Computed values

Crystal; Space group; Functional; Result; measured
Na2BeO2; Fmmm; DFT (r2SCAN); mean atomic volume 11 Å³ per atom; Na2BeO2 (P21): volume = 11.89 Å³/atom (diffraction)
MoCrBaTe4; #62; DFT (r2SCAN); computed electronic band gap 0.3 eV; -